DFT results

With PET-MAD-S 1.6 (machine-learned potential), we obtain for tetragonal BiBa$_2$K$_2$Sb (P$\bar{4}$m2, No. 115) (2 + 2 superlattice) a volume per atom of 48 A^3/atom.
Calculations on Mg2HgZnSe4 (Pmm2) with mBEEF yield a volume per atom of 26 A^3/atom.
With r2SCAN+D3(BJ), we obtain for monoclinic LuBrI$_2$ (P2$_1$/m, No. 11) a volume per atom of 37 A^3/atom.
With HSE06, we obtain for trigonal Au$_9$V$_2$Nb (P$\bar{3}$m1, No. 164) a volume per atom of 18 A^3/atom.
Calculations on CrSi2-type tantalum digermanide (at 20 GPa) with PBEsol yield a volume per atom of 14 A^3/atom. When TaGe2 (P6222) at ambient pressure is measured, the volume is 15.79 Å³/atom (diffraction).
With PET-MAD-S 1.6 (machine-learned potential), we obtain for orthorhombic Al$_2$Ga$_4$Sb$_5$As (C222, No. 21) a volume per atom of 23 A^3/atom.
Calculations on orthorhombic Al$_3$Pd$_4$ (Immm, No. 71) with PBEsol yield a volume per atom of 14 A^3/atom.
Calculations on fcc erbium dihydride (-2% biaxial strain in the (110) plane) with r²SCAN yield a volume per atom of 11 A^3/atom. When unstrained ErH2 (Fm-3m) is measured, the volume is 11.20 Å³/atom (diffraction).
Calculations on BaPt2In2 (I4/mmm) with SevenNet-0 (machine-learned potential) yield a volume per atom of 25 A^3/atom.
Calculations on Ti2VBi (P4/mmm) with LDA yield a volume per atom of 17 A^3/atom.
Calculations on monoclinic Tl$_3$TeCl (C2/m, No. 12) with r2SCAN+rVV10 yield a volume per atom of 34 A^3/atom.
Calculations on trigonal ScYCTe (P$\bar{3}$m1, No. 164) with AM05 yield a volume per atom of 20 A^3/atom.
With PET-MAD-S 1.6 (machine-learned potential), we obtain for tetragonal Cu$_8$Ru (I4/mmm, No. 139) a volume per atom of 12 A^3/atom.
Calculations on monoclinic Cu$_5$Ni (P2/m, No. 10) with PBEsol yield a volume per atom of 11 A^3/atom.
Calculations on orthorhombic CGe$_5$Si$_2$ (Pmm2, No. 25) with HSE06 yield a volume per atom of 19 A^3/atom.
With PBEsol, we obtain for orthorhombic VHfB$_4$ (Pmma, No. 51) (2 + 2 superlattice) a volume per atom of 9 A^3/atom.
Calculations on hexagonal Ga$_2$CuAuO$_4$ (P$\bar{6}$m2, No. 187) (at 8 GPa) with HSE06 yield a volume per atom of 11 A^3/atom.
With r2SCAN+D3(BJ)-ATM, we obtain for Ba4N2HCl (R-3m) a volume per atom of 26 A^3/atom.
Calculations on ZnSnF6 (Fm-3m) with PBEsol yield a volume per atom of 16 A^3/atom. In the lab, ZnSnF6 (R-3) shows a volume of 13.55 Å³/atom (diffraction).
With PBEsol, we obtain for tetragonal Ga$_4$Co$_3$Mn (P4/mmm, No. 123) (+2% uniaxial strain along [001]) a volume per atom of 12 A^3/atom.
With LDA, we obtain for monoclinic Zn$_2$Si$_2$SbAs$_3$ (C2, No. 5) a volume per atom of 22 A^3/atom.
Calculations on TaRu3Ge2 (P4/mmm) (-1.6% uniaxial strain along [001]) with PBEsol yield a volume per atom of 14 A^3/atom.
With vdW-DF2, we obtain for Y4As3N (Pm-3m) a volume per atom of 24 A^3/atom.
With GFN1-xTB (tight binding), we obtain for hexagonal-diamond germanium (+2% uniaxial strain along [1-100]) a volume per atom of 25 A^3/atom. In the lab, unstrained Ge (Fd-3m) shows a volume of 22.63 Å³/atom (298 K, diffraction).
Calculations on tetragonal CdHf$_5$ (P4/mmm, No. 123) (+2% uniaxial strain along [100]) with r2SCAN+SOC yield a volume per atom of 22 A^3/atom.
Calculations on rhombohedral europium oxychloride (R$\bar{3}$m, No. 166) with HISS yield a volume per atom of 22 A^3/atom. Measurements on EuOCl (P4/nmm) find a volume of 17.54 Å³/atom (diffraction).
With HSE12+SOC, we obtain for orthorhombic Zn$_2$Cd$_3$Se$_2$Te$_3$ (Imm2, No. 44) (-1% biaxial strain in the (010) plane) a volume per atom of 30 A^3/atom.
With HSE06, we obtain for tetragonal GaNi$_2$Mg (P4/mmm, No. 123) a volume per atom of 13 A^3/atom.
With PBEsol, we obtain for rhombohedral Al$_4$GaN$_3$As$_2$ (R3m, No. 160) a volume per atom of 15 A^3/atom.
With PBEsol, we obtain for tetragonal FeMn$_2$Ti$_3$ (P4/mmm, No. 123) (+1.5% biaxial strain in the (001) plane) a volume per atom of 13 A^3/atom.
Calculations on orthorhombic Ag$_2$Au$_2$Mg$_4$SrBa (Amm2, No. 38) with HSE06 yield a volume per atom of 26 A^3/atom.
With HSE06, we obtain for V2BC (Amm2) a volume per atom of 8 A^3/atom.